At the DFT (r2SCAN) level, TaMoBe4 (F-43m) shows a volume of 10.9 Å³/atom.
According to DFT (r2SCAN), Au1 Ce1 Sb1 (P63/mmc, no. 194) has a volume of 26.4 Å³/atom. Experimentally, it has a volume of 25.56 Å³/atom (295 K, diffraction).